{"compound": "In2AlPSb2", "space_group": "I-4m2", "method": "PBEsol", "ΔEf [eV/atom]": -0.10}
{"compound": "NbN", "space_group": "P63mc, hexagonal", "method": "SevenNet-l3i5 (machine-learned potential)", "ΔEf [eV/atom]": -0.73, "expt.": "NbN (ε, hexagonal, P63/mmc): formation enthalpy -234 kJ/mol"}
{"compound": "wurtzite ZnTe", "method": "LDA", "ΔEf [eV/atom]": -0.37, "expt.": "ZnTe (zincblende (B3), F-43m): formation enthalpy -120 kJ/mol (298 K)"}
{"compound": "TaVN", "space_group": "P4/nmm, tetragonal", "method": "r2SCAN", "ΔEf [eV/atom]": -1.00}
{"compound": "NaSrP", "space_group": "P-62m, hexagonal", "method": "PET-MAD-S 1.6 (machine-learned potential)", "ΔEf [eV/atom]": -1.01}
{"compound": "NbVC", "space_group": "P3m1, trigonal", "method": "r2SCAN", "ΔEf [eV/atom]": -0.55}
{"compound": "PbZnS2", "space_group": "P63mc", "method": "PBEsol", "ΔEf [eV/atom]": -0.49}
{"compound": "TiAgMoAl5", "space_group": "P4/mmm, tetragonal", "method": "PBE", "remark": "doubtful: it includes the strain energy of another functional's geometry", "ΔEf [eV/atom]": -0.21}
{"compound": "ordered Ge0.75Si0.25", "space_group": "P-4m2, tetragonal", "method": "MACE-MPA-0 (machine-learned potential)", "ΔEf [eV/atom]": 0.01}
{"compound": "MgBeSe2", "space_group": "P3m1, trigonal", "method": "PET-MAD-S 1.6+D3(BJ) (machine-learned potential)", "ΔEf [eV/atom]": -1.09}
{"compound": "W2Ag", "space_group": "P-3m1, trigonal", "method": "PET-OMat-S (machine-learned potential)", "ΔEf [eV/atom]": 0.56}
{"compound": "LiAsCl6", "space_group": "R-3, rhombohedral", "method": "SCAN", "remark": "doubtful: it includes the strain energy of another functional's geometry", "ΔEf [eV/atom]": -0.91}
{"compound": "WC-type MoP", "method": "LDA", "ΔEf [eV/atom]": -0.79}
{"compound": "Hf3ScN4", "space_group": "Pm-3m", "method": "PBEsol", "ΔEf [eV/atom]": -2.06}
{"compound": "IrAgNiAl3", "space_group": "P4mm", "method": "r2SCAN", "ΔEf [eV/atom]": -0.57}
{"compound": "B2 YIr", "space_group": "Pm-3m, cubic", "method": "PET-OMAD-S (machine-learned potential)", "ΔEf [eV/atom]": -0.76, "expt.": "formation enthalpy -132 kJ/mol, or -0.683 eV/atom (powder, direct synthesis calorimetry at 1473 K)"}